Computed values

ScZr4TiPb4 (P4/m, no. 83) | r²SCAN | volume 23.5 Å3/atom
Cs2MnCl4 (I4/mmm, no. 139) | HISS (remark: not the ground state) | volume 32.1 Å3/atom
InGa4AlP6 (Pmm2, no. 25) | HSE06 | volume 21.2 Å3/atom
C12H30I4N2 (C2/m, no. 12), at 1.5 GPa | WC | volume 10.1 Å3/atom; vs expt.: C12H30I4N2 (C2/m) at ambient pressure: volume 11.72 Å³/atom (295 K, diffraction)
PbReF6 (R-3m, no. 166) | TM | volume 13.7 Å3/atom
C2GeSi (R3m, no. 160) | GFN1-xTB (tight binding) | volume 12.6 Å3/atom
Al3B4P5As2 (Imm2, no. 44) | rMS-RPBEl | volume 16.0 Å3/atom
Sc8Pt4Cu2ZnCd (P2/m, no. 10), -2.4% biaxial strain in the (001) plane | HSE06 | volume 17.7 Å3/atom
IrCu4Ag (P3m1), +2% uniaxial strain along [11-20] | GGA-PBEsol | volume 13.0 Å3/atom
CoNi (Pmma, no. 51) | LDA | volume 10.0 Å3/atom
FeCo2Ir2ZnGa2 (P4mm, no. 99) | r²SCAN | volume 12.6 Å3/atom
CaYPTe (R3m, no. 160) | LDA | volume 25.6 Å3/atom